First-principles data

With MACE-MPA-0+D3(BJ) (machine-learned potential), we obtain for calcium thioaluminate (CaAl2S4) [I422] a volume of 21.1 Å³ per atom. With WC, we obtain for CsBrF2 [Pnnm] a volume of 25.6 Å³ per atom. With HSE12s, we obtain for SrPtAs [P6_3/mmc] a volume of 23.6 Å³ per atom. Calculations on Al5P2Sb2As [P1] with vdW-DF-C09 yield a volume of 24.7 Å³ per atom. With SevenNet-l3i5 (machine-learned potential), we obtain for MoCoRh5Ga [Pmmm] a volume of 14.0 Å³ per atom. As measured, unstrained TaCo3 (Pm-3m) has a volume of 12.36 Å³/atom (diffraction). Calculations on L12 TaCo3 (+0.8% biaxial strain in the (111) plane) with LAK yield a volume of 12.4 Å³ per atom. Calculations on As2O2Se [I4/mmm] with DFT-r2SCAN yield a volume of 14.2 Å³ per atom. With DFT-PBEsol, we obtain for PtIr3 [Cmmm] a volume of 14.3 Å³ per atom. With DFT-r2SCAN, we obtain for Sr2AgAs [Fm-3m] a volume of 28.1 Å³ per atom. In the lab, Cs2ZrCl6 (Fm-3m) shows a volume of 31.31 Å³/atom (diffraction). Calculations on cesium hexachlorozirconate (Cs2ZrCl6) [P-3m1] with DFT-PBEsol yield a volume of 30.2 Å³ per atom. Calculations on VAuGa [P-62m] with DFT-HSE06 (remark: not the ground state) yield a volume of 16.8 Å³ per atom. With DFT-r2SCAN, we obtain for Rb5AgC2O6F2 [Pm] a volume of 18.1 Å³ per atom. In the lab, ScAuSn (F-43m) shows a volume of 22.04 Å³/atom (diffraction). Calculations on MgAgAs-type ScAuSn with DFT-HSE06 yield a volume of 22.5 Å³ per atom. Calculations on ordered Sn0.25Si0.75 [Imm2] with DFT-PBEsol yield a volume of 23.2 Å³ per atom. Calculations on Ga2Al2N3P [Cmm2] with DFT-PBEsol yield a volume of 13.0 Å³ per atom. Calculations on NaLa2TaSO5 [Pc] with DFT-PBEsol yield a volume of 16.3 Å³ per atom.